First-principles data

Measurements on InP (F-43m) find a longitudinal speed of sound of 5.13 km/s (zincblende, 300 K), a transverse speed of sound of 3.08 km/s and a Debye temperature of 412 K (sphalerite, 140 K, calorimetric, from heat capacity at the stated temperature). We ran LAK on zinc-blende indium phosphide and found that its longitudinal velocity of sound is 5.03 km/s, its shear sound velocity is 2.80 km/s and its θ_Debye is 307 K.
In experiments on CuZn (Pm-3m), the Debye temperature is 299 K. When beta-brass (CuZn) (Pm-3m) is calculated with OFR2, the longitudinal velocity of sound is 4.65 km/s, the shear sound velocity is 2.05 km/s and the θ_Debye is 261 K.
Experiment gives Nd3Ni13B2 (P6/mmm) a Debye temperature of 285.9 K (from data over 0.3-300 K). We ran optB88-vdW on Nd3Ni13B2 (P6/mmm) and found that its longitudinal velocity of sound is 5.32 km/s, its shear sound velocity is 2.81 km/s and its θ_Debye is 395 K.
Experiment gives LiAlO2 (phase not stated) a Debye temperature of 676 K (calorimetric, low-temperature heat capacity). We ran optB86b-vdW on lithium aluminum oxide (P4₁2₁2) and found that its longitudinal velocity of sound is 7.95 km/s, its shear sound velocity is 4.42 km/s and its θ_Debye is 664 K.
In the lab, Er3Al5O12 (Ia-3d) shows a Debye temperature of 630 K. When Er₃Al₅O₁₂ garnet is calculated with vdW-DF2, the longitudinal velocity of sound is 7.10 km/s, the shear sound velocity is 4.15 km/s and the θ_Debye is 610 K.
As measured, Ti2AlN (P63/mmc) has a longitudinal speed of sound of 8.553 km/s (polycrystal, resonant ultrasound spectroscopy), a transverse speed of sound of 5100 m/s (211 MAX phase) and a Debye temperature of 740 K (211 MAX phase, from elastic constants). When Ti₂AlN (P6₃/mmc) is calculated with MS2, the longitudinal velocity of sound is 8.85 km/s, the shear sound velocity is 5.46 km/s and the θ_Debye is 762 K.
As measured, EuS (Fm-3m) has a Debye temperature of 205 K (NaCl type, 298 K, diffraction, X-ray Debye-Waller factors). We ran DFT (r2SCAN) on rock-salt europium(II) sulfide and found that its longitudinal velocity of sound is 4.26 km/s, its shear sound velocity is 2.61 km/s and its θ_Debye is 287 K.
As measured, YAuGe (P63mc) has a Debye temperature of 289 K (calorimetric, T^3 term of the low-temperature specific heat). We ran revTPSS on YAuGe (P63mc) and found that its longitudinal velocity of sound is 4.25 km/s, its shear sound velocity is 2.37 km/s and its θ_Debye is 287 K.